The (010) surface of Li2PtO3 (space group C2/m) (13.5 Å film) was studied in PBEsol, where its calculated band-gap energy equals 0.0 eV. In experiments on bulk Li2PtO3 (C2/m), the band gap is 2.3 eV (UV-visible reflectance).

The (100) surface of CaCo2P2 (space group P4/nmm) (3.8 Å film) was studied in PBEsol+DMFT, where its calculated band-gap energy equals 0.0 eV.

Mg2CuNiGe2 (space group Ibam) was studied in HSE06, where its calculated band-gap energy equals 0.0 eV.

an IrPTe(0 0 1) slab (space group P2_13) (9.0 Å thick film) was studied in LDA, where its calculated band-gap energy equals 0.2 eV.

Within HSE06, the (001) surface of K2TiBr4I2 (space group C2/m) (12.5 Å film) is found to have a calculated band-gap energy of 2.4 eV.

Within HSEsol, a slab cut parallel to the (101) plane of Y3Rh2Sn (ca. 10 Å thick, in the ordered crystal's own setting, outermost Rh sites occupied by Pt) is found to have a calculated band-gap energy of 0.0 eV.

a LaTiSb2(1 0 0) slab (space group P4/nmm) (12.7 Å thick film) was studied in HSEsol, where its calculated band-gap energy equals 0.0 eV.

LiNiH3 (space group R-3m) was studied in HSEsol, where its calculated band-gap energy equals 0.0 eV.

The (001) surface of IrCo (space group I41/amd) (3.7 Å film) was studied in PBEsol+DMFT, where its calculated band-gap energy equals 0.0 eV.

A slab cut parallel to the (11-20) plane of FePt2Au (thickness ~8 Å, Li replacing the outermost Au atoms) was studied in HSE06, where its calculated band-gap energy equals 0.0 eV.

Within LDA, Ba2IrCuS4O2 (space group C2/m) is found to have a calculated band-gap energy of 0.0 eV.

The (010) surface of Na2PtS2 (space group Immm) (9.9 Å film) was studied in HISS+SOC, where its calculated band-gap energy equals 1.3 eV.

a CsGeBiBr6(11-20) slab (space group P312) (3.6 Å thick film) was studied in WC, where its calculated band-gap energy equals 2.5 eV.

Co3Al2Si (space group P4/mmm) was studied in HISS, where its calculated band-gap energy equals 0.0 eV.

a Fe2Co3Ge(10-10) slab (space group P-3m1) (3.4 Å thick film) was studied in HISS, where its calculated band-gap energy equals 0.0 eV.

an ordered Mg0.5Hg0.5Te(1 1 0) slab (space group I-42d) (9.1 Å thick film) was studied in LDA, where its calculated band-gap energy equals 1.5 eV.